Simulation summary

Task: estimate the hybrid DFT (HSE06) result for AuCaIn4IrSr (P1, No. 1) (+1% biaxial strain in the (001) plane).
Answer: average DOS within approximately ±0.4 eV of the Fermi level 0.387 states/eV per atom

Q: What does r2SCAN+D3(BJ) give for ZrSnS3Se (Cm)?
A: The E_form is -1.10 eV atom⁻¹.

Q: What does SCAN give for HfS8SnTiZr (P2/m, No. 10)?
A: The median photon energy hν for optical transitions is 4.037 eV.

Task: estimate the optB88-vdW result for Ge3IrLa (I4mm, No. 107).
Answer: volume per atom 20.7 Å³/atom

Q: What does DFT (PBEsol) give for Al5Ru3 (C2/m, No. 12) (on the lattice of Ni3Al5)?
A: The average DOS within approximately ±0.2 eV of the Fermi level is 0.533 states/eV per atom.

Q: What does r2SCAN+rVV10 give for CrSBr (C2/m)?
A: The electron effective mass m* is 0.64 m₀.

Task: estimate the revTPSS result for VZrS2Se2 (P-3m1) (at 2 GPa).
Answer: total magnetic moment per atom 0.17 μB per atom

Task: estimate the PET-OMAD-S (machine-learned potential) result for HfZrV4 (Cm).
Answer: lowest Γ-point phonon frequency excluding acoustic modes (imaginary reported as negative) 74.85 cm-1

Q: What does DFT (PBEsol) give for CoCuGe2Y (I-4m2, No. 119)?
A: The total magnetic moment per atom is 0.12 μB per atom.

Q: What does DFT (r2SCAN) give for Bi2O8PTa (P2/c, No. 13)?
A: The E_form is -2.19 eV atom⁻¹.

Task: estimate the GLLB-SC result for a nanosheet of Cl2NbSe2 (+2% uniaxial strain in its plane, at right angles to a shortest lattice vector, other dimensions held).
Answer: orientationally averaged effective hole mass (harmonic average) 8.035 m₀

Q: What does DFT (r2SCAN) give for B3La2V2 (C2/m, No. 12)?
A: The volume per atom is 18.4 Å³/atom.

Q: What does DFT (r2SCAN) give for NbMn3Te4 (P-43m)?
A: The volume per atom is 30.1 Å³/atom.

Q: What does mBEEF give for NiPd2Sc4Zn (R-3m, No. 166)?
A: The calculated band gap is 0.00 eV.

Task: estimate the PET-OMat-S+D3(BJ) (machine-learned potential) result for ZrMnRhGe (F-43m).
Answer: bulk modulus B 194 GPa

Q: What does DFT (LDA) give for SnGe4S3Te2 (I4mm) (remark: doubtful: it includes the strain energy of another functional's geometry)?
A: The E_form is -0.20 eV atom⁻¹.

Task: estimate the PBEsol+D3 result for ordered Ga0.5Al0.5N (C2/m, No. 12).
Answer: calculated lowest direct bandgap 0.611 eV

Q: What does HISS+SOC give for PtRhNiAl3 (P4mm) (+2.4% uniaxial strain along [110], other dimensions held)?
A: The average DOS within approximately ±0.2 eV of the Fermi level is 0.229 states/eV per atom, the energy relative to the unstrained structure is 7.442 meV/atom and the uniaxial stress (tension positive) is 7.448 GPa.

Q: What does PBEsol+SOC give for LaNi2B2C (I4/mmm)?
A: The average DOS within approximately ±0.4 eV of the Fermi level is 0.349 states/eV per atom.

Task: estimate the DFT (r2SCAN) result for L12-ordered CoPt3 (+0.5% uniaxial strain along [001]).
Answer: average DOS within approximately ±0.2 eV of the Fermi level 0.801 states/eV per atom, avg. Fermi velocity vF 4.217 10⁵ m/s, spin polarisation near the Fermi level -16.95 % and largest single-site spin moment (m_max) 2.207 Bohr magnetons
As measured, unstrained CoPt3 (Pm-3m) has an ordered moment of 1.64 μB (for Co, polarized neutron diffraction).

Q: What does MACE-MPA-0 (machine-learned potential) give for HfN (P63/mmc, No. 194) (started as NiAs type)?
A: The Hill-averaged shear modulus GH is 124.0 GPa, the Hill Young's modulus EH is 320.6 GPa, the elastic tensor component C11 is 468.3 GPa, the elastic tensor component C12 is 148.6 GPa, the elastic tensor component C13 is 164.4 GPa and the elastic tensor component C33 is 427.5 GPa.
Measurements on HfN (Fm-3m) find a Young's modulus of 420 GPa (ceramic, 298 K, stoichiometric, porosity unknown). Measurements on HfN (cubic, Fm-3m) find a shear modulus of 202 GPa.

Q: What does DFT (r2SCAN) give for Ni7GaAs2 (I4/mmm) (+2% biaxial strain in the (001) plane, other dimensions held)?
A: The avg. NN distance rNN is 2.394 Å, the distance from gallium to the closest atom in its first coordination shell is 2.525 Å and the longest Ga–neighbour distance in the first coordination sphere is 2.620 Å.

Task: estimate the HSEsol result for ordered Sr0.25Ca0.75Po (Pm-3m, No. 221) (+1% biaxial strain in the (110) plane).
Answer: photon energy at which the absorption coefficient reaches 10 μm⁻¹ 3.033 eV, reflectance R at λ = 589 nm 22.80 %, refractive index n (λ = 589 nm) 2.828, extinction coefficient at 589 nm 0.000, refractive index n (λ = 193 nm) 1.741 and extinction coefficient at 193 nm 2.420

Task: estimate the PET-MAD-S 1.6 (machine-learned potential) result for Sr2Zn3Ga4Si (P-4m2) (+1.6% biaxial strain in the (001) plane).
Answer: energy relative to the unstrained structure 2.529 meV/atom and mean biaxial stress (tension positive) 1.248 GPa